Crystal  Symmetry  System  Theory  Remark  Result  experiment
tetragonal Ti8NiCd3  P4/mmm  -  PBEsol  -  formation energy -0.15 eV/atom  -
Li2HfBr6  P-31m  -  r2SCAN+D3(BJ)  -  elastic constant C13 4.19 GPa; elastic constant C33 23.52 GPa; elastic constant C44 4.53 GPa; Poisson's ratio (Hill average) 0.253  -
triclinic C32H22Br2O2  P-1  at 2 GPa  HSE06+D3(BJ)  -  lowest optical phonon at the zone centre (negative if imaginary) 37.72 cm⁻¹  -
tetragonal Y2PdMn3Sn4  P-4m2  -  HSE06  -  calculated band gap 0.00 eV  -
trigonal molybdenum hexafluoride  P-31m  at 1.5 GPa  r2SCAN+D3(BJ)  -  calculated band gap 4.37 eV  -
triclinic CH3N3O2Se  P-1  -  r2SCAN+D3(BJ)  doubtful  hole mass (harmonic mean over directions) 3.676 m_e  -
orthorhombic nickel oxide  Cmce  on the lattice of CuO  r2SCAN  -  net magnetic moment 1.00 μB/atom  -
tetragonal ordered Sc0.2Al0.4Ga0.4N  I-4m2  -  MACE-MPA-0+D3(BJ) (machine-learned potential)  -  elastic constant C44 97.97 GPa; Poisson's ratio (Hill average) 0.307; longitudinal speed of sound in a polycrystal 7.793 km/s; transverse speed of sound in a polycrystal 4.114 km/s; elastic Debye temperature 605.2 K  -
trigonal SnV2S5Te  P3m1  +1.5% biaxial strain in the (0001) plane  r2SCAN+D3(BJ)  -  strain normal to the (0001) plane -1.154 %  -
GeSeTe  Immm  at 1.5 GPa  r2SCAN+D3(BJ)-ATM  -  volume 28.8 Å³/atom  -
SiGeO4  I-4  -  rigid-ion Morse (force field)  doubtful  volume 18.9 Å³/atom  -
monoclinic C2H5N3O3  Cc  -  PET-OMAD-S+D3(BJ) (machine-learned potential)  -  volume 8.1 Å³/atom  volume = 8.42 Å³/atom (77 K, diffraction)